First-principles data

Task: estimate the PBE+D3(BJ) result for a freestanding sheet of InGaSeTe (No. 160) (3 layers thick) (remark: doubtful).
Answer: ionization potential 5.22 eV

Q: What does vdW-DF-C09 give for the MgZn3O4 (11-20) surface (No. 156) (d_slab = 8.1 Å)?
A: The ionization potential is 5.92 eV.

Q: What does DFT (LDA) give for the In2SeS (100) surface (No. 31) (d_slab = 4.0 Å)?
A: The ionization potential is 5.69 eV.

Task: estimate the DFT-PBE result for a neutral Se antisite on the S site (site 3 of 3) in a sheet of Pt4SeS7 (36-atom simulation cell) (remark: doubtful).
Answer: ionization potential 6.27 eV

Q: What does rev-vdW-DF2 give for the (11-20) surface of AlBN2 (R3m) (5.7 Å film)?
A: The ionization potential is 5.39 eV.

Q: What does HSE06@PBE give for a freestanding sheet of MgCaCl4 (No. 10) (2 layers thick)?
A: The ionization potential is 9.08 eV.

Q: What does r²SCAN+SOC give for a freestanding sheet of SnPtSe4 (No. 10) (1-layer)?
A: The ionization potential is 5.83 eV.

Task: estimate the r²SCAN+D4 result for a freestanding sheet of InGaSe2 (No. 156) (3 layers thick) (remark: doubtful).
Answer: ionization potential 5.98 eV

Task: estimate the rSCAN result for the Hg2MgSeTe2 (100) surface (No. 119) (d_slab = 9.2 Å).
Answer: ionization potential 5.62 eV

Q: What does DFT-PBE give for the Ge2Si (100) surface (No. 12) (d_slab = 11.9 Å, hydrogen termination)?
A: The ionization potential is 4.35 eV.

Task: estimate the HSE06@PBE result for the phenacite-type Ge3N4 (0001) surface (d_slab = 6.2 Å).
Answer: ionization potential 7.05 eV

Task: estimate the HSE06@PBE result for a freestanding sheet of As2Se3 (No. 14) (3 layers thick).
Answer: ionization potential 5.46 eV

Task: estimate the DFT-PBEsol result for the α-Ga2O3 (0001) surface (No. 167) (d_slab = 6.7 Å).
Answer: ionization potential 7.25 eV

Task: estimate the RPBE result for a neutral vacant Mo site in a sheet of MoS2 (36-atom simulation cell).
Answer: ionization potential 5.58 eV

Q: What does DFT (r2SCAN) give for a freestanding sheet of InS?
A: The ionization potential is 6.61 eV.

Q: What does RPBE give for the chalcopyrite CuGaSe2 (110) surface (d_slab = 8.0 Å)?
A: The ionization potential is 5.06 eV.

Q: What does HSE06@PBE give for a freestanding sheet of 3R-WS2 (2 layers thick) (remark: doubtful)?
A: The ionization potential is 5.48 eV.
Measurements on WS2 (R3m) find an ionisation energy of 5.74 eV (film, 1 layer).

Task: estimate the hybrid DFT (HSE06) result for the TiSiN2O (010) surface (No. 9) (d_slab = 11.6 Å).
Answer: ionization potential 6.03 eV

Q: What does DFT-PBEsol give for the (110) facet of stishovite (SiO2) (No. 136) (d_slab = 5.9 Å)?
A: The ionization potential is 8.15 eV.
Measurements on SiO2 (amorphous) find an ionisation energy of 9.4 eV.

Q: What does r²SCAN+D3(BJ) give for a sheet of Ga2TeSe (Cm) (2 layers) (remark: doubtful)?
A: The ionization potential is 4.90 eV.

Q: What does DFT-PBEsol give for a freestanding sheet of SnC?
A: The ionization potential is 4.63 eV.

Task: estimate the AM05 result for the GeSi3 (11-20) surface (No. 160) (d_slab = 7.8 Å, hydrogen termination).
Answer: ionization potential 4.55 eV

Task: estimate the HSEsol result for the HfTiO4 (010) surface (No. 11) (d_slab = 5.5 Å).
Answer: ionization potential 8.50 eV

Q: What does hybrid DFT (HSE06) give for a freestanding sheet of PbS (remark: doubtful)?
A: The ionization potential is 7.44 eV.